| compound | symmetry | system | theory | remark | result | observed |
|---|---|---|---|---|---|---|
| Ga2NP | P3m1, trigonal | - | r²SCAN+D3(BJ) | - | ΔEf -0.01 eV per atom | - |
| Sc2Sn2O7 | Fd-3m, cubic | at p = 12 GPa | PBEsol | - | calculated electronic band gap 3.12 eV | - |
| stannic selenide | - | freestanding sheet | AM05 | - | E_vac − E_VBM 5.95 eV | - |
| In2GaAs2Sb | P3m1 | +3.6% shear strain between [1-100] and [0001] | r²SCAN | - | N(E) within ~0.2 eV of EF 0.042 states/eV per atom | - |
| YSc6GaN8 | Pm, monoclinic | - | PBE | doubtful: the gap is so narrow that the bands may be crossed or inverted | calculated electronic band gap 0.14 eV | - |
| Na4CdTl3 | P-4m2, tetragonal | -1% biaxial strain parallel to (100) | revPBE | - | volume 28.2 Å^3/atom | - |
| SnSiO4 | P-3m1 | - | r²SCAN | - | volume 21.8 Å^3/atom | - |
| Al3As3N8 | P-6, hexagonal | at p = 15 GPa | LDA | - | a-axis length 7.801 Å; lattice constant c 2.949 Å; density 4.463 g cm⁻³; mean distance to the closest neighbouring atom 1.733 Å; average of the 4 shortest interatomic distances from the As site 1.770 Å | - |
| ordered In0.75Al0.25P0.5As0.5 | C2, monoclinic | - | r²SCAN | - | ΔEf -0.45 eV per atom | - |
| VMoBr6 | P-31m | - | HSE06 | - | largest local spin magnetic moment μ_spin 2.082 Bohr magnetons | - |
| metallic silver | - | - | SCC-DFTB (tight binding) | - | volume 19.3 Å^3/atom | volume = 17.06 Å³/atom (diffraction) |
| ScZrIr4 | F-43m, cubic | - | PET-OMat-S (machine-learned potential) | - | ΔEf -0.73 eV per atom | - |
| MnFePt2 | I-4m2, tetragonal | - | r²SCAN+rVV10 | - | magnetic moment per atom 0.15 μB/atom | - |
| LaPrV2O6 | P4/mmm, tetragonal | - | PBE | - | volume 11.7 Å^3/atom | - |
| Nb5As4 | I4/m, tetragonal | - | PET-OMAD-S (machine-learned potential) | - | ΔEf -0.65 eV per atom | - |
| SnCO4 | P321, trigonal | - | r²SCAN | - | calculated Eg^dir 1.488 eV | - |
| ordered Si0.5Ge0.5 | P-6m2, hexagonal | uniaxial ε_[11-20] = +2%, ε⊥ = 0 | PBE | - | calculated electronic band gap 0.18 eV | Si0.5Ge0.5 (alloy, amorphous): optical gap = 1.45 eV (film, hydrogenated a-Si,Ge:H, about 50 at.% Ge, glow discharge, Tauc plot) |
| MnCo | Amm2, orthorhombic | - | LDA | - | volume 9.7 Å^3/atom | - |
| YFeO3 | P63/mmc | +3% biaxial strain in the (0001) plane | LDA | not the ground state | N(E) within ~0.2 eV of EF 0.728 states/eV per atom; spin polarisation near the Fermi level -65.95 %; largest local spin magnetic moment μ_spin 2.872 Bohr magnetons | - |
| ordered SnS0.75Se0.25 | R-3m, rhombohedral | at p = 1.5 GPa | PBE | - | a-axis length 4.136 Å; lattice constant c 40.50 Å; density 5.397 g cm⁻³; mean distance to the closest neighbouring atom 2.914 Å; average of the 6 shortest interatomic distances from the Sn site 2.924 Å | - |
| MoReS3Te | P3m1, trigonal | - | PBE+D3(BJ) | - | ΔEf -0.55 eV per atom | - |
| ordered GaSe0.5S0.5 | - | freestanding sheet | HSE06@PBE | doubtful | E_vac − E_VBM 6.71 eV | - |
| ordered W0.5Mo0.5S1.75Se0.25 | - | freestanding sheet, +1% in-plane biaxial strain | HSE06 | - | calculated electronic band gap 2.02 eV | - |
| WVMo2S8 | P-6m2 | - | HSEsol | - | largest local spin magnetic moment μ_spin 1.112 Bohr magnetons | - |
| Zr2CN | P-3m1, trigonal | - | LDA | doubtful: it includes the strain energy of another functional's geometry | ΔEf -1.60 eV per atom | - |
| Cu2MnPbTe4 | I-42m, tetragonal | at p = 4 GPa | LDA | - | magnetic moment per atom 0.43 μB/atom | - |
| InGa5P6 | Cm | - | PET-MAD-S 1.6 (machine-learned potential) | - | ΔEf -0.48 eV per atom | - |
| manganous oxide | R-3m, rhombohedral | - | TPSS | - | magnetic moment per atom 0.00 μB/atom | - |
| Fe4Ni | I4/mmm, tetragonal | - | PBEsol | doubtful | N(E) within ~0.2 eV of EF 1.217 states/eV per atom; spin polarisation near the Fermi level -46.84 % | - |
| CdZnO2 | P3m1 | - | PET-OMAD-S (machine-learned potential) | without LO-TO splitting | ω_max(Γ) 532 1/cm | - |
| HfCoSi | F-43m | -0.75% biaxial strain in the (110) plane | PBEsol | - | density 9.493 g cm⁻³; mean distance to the closest neighbouring atom 2.458 Å; smallest first-neighbour distance of cobalt 2.453 Å; distance from Co to its farthest first-shell neighbor 2.488 Å; strain along the (110) plane normal 0.855 % | - |
| Ti2YScO6 | P3m1 | at 1.5 GPa | PBE | - | volume 11.3 Å^3/atom | - |